Simulation summary

r2SCAN run on Li7Y3Ag2P6 [P31m, trigonal] finished: r2SCAN electronic dielectric constant = 11.63
r2SCAN+rVV10 run on Sb2O3 [Pccn] finished: D_calc = 5.94 g/cm^3, decomposition energy ΔE_d (compound minus competing phases) = -35 meV atom⁻¹, E_coh = 4.28 eV per atom [measured: density = 5.8292 g/cm³ (valentinite, orthorhombic, X-ray); Sb2O3 (phase not stated): cohesive energy = 4.0547 eV per atom (0 K)]
PBE run on AuInBr4 [C2/c, monoclinic] finished: D_calc = 4.68 g/cm^3, decomposition energy ΔE_d (compound minus competing phases) = 15 meV atom⁻¹, E_coh = 2.40 eV per atom
r2SCAN run on LuRuRhSn [F-43m, cubic] finished: V/N = 17.1 Å³/atom
r2SCAN+U run on Sr2CrO3 [Cmcm] finished: V/N = 15.6 Å³/atom
GW (G0W0@r2SCAN) run on Cs2RbAlBr6 [Fm-3m, cubic], start: r²SCAN finished: calculated band gap E_g = 6.37 eV
HSE06 run on TiPtSi [F-43m, cubic] finished: calculated smallest direct band-gap energy E_g,dir = 2.67 eV
r2SCAN run on NiIn2S4 [P-3m1] finished: ΔE_f = -0.64 eV per atom
PBE run on CsAuHg [P63/mmc] finished: calculated band gap E_g = 0.00 eV
r2SCAN+rVV10 run on olivine FePO4 [Pnma] finished: D_calc = 3.72 g/cm^3, E_coh = 5.46 eV per atom [measured: density = 3.69 g/cm³ (η, crystal structure)]
PBE run on RuIn3 [P4_2/mnm, tetragonal] finished: net magnetization = 0.00 μB/atom
PBE run on lead(II) fluoride [P-62m, hexagonal] finished: V/N = 16.2 Å³/atom [measured: PbF2 (Fm-3m): volume = 18.02 Å³/atom (diffraction)]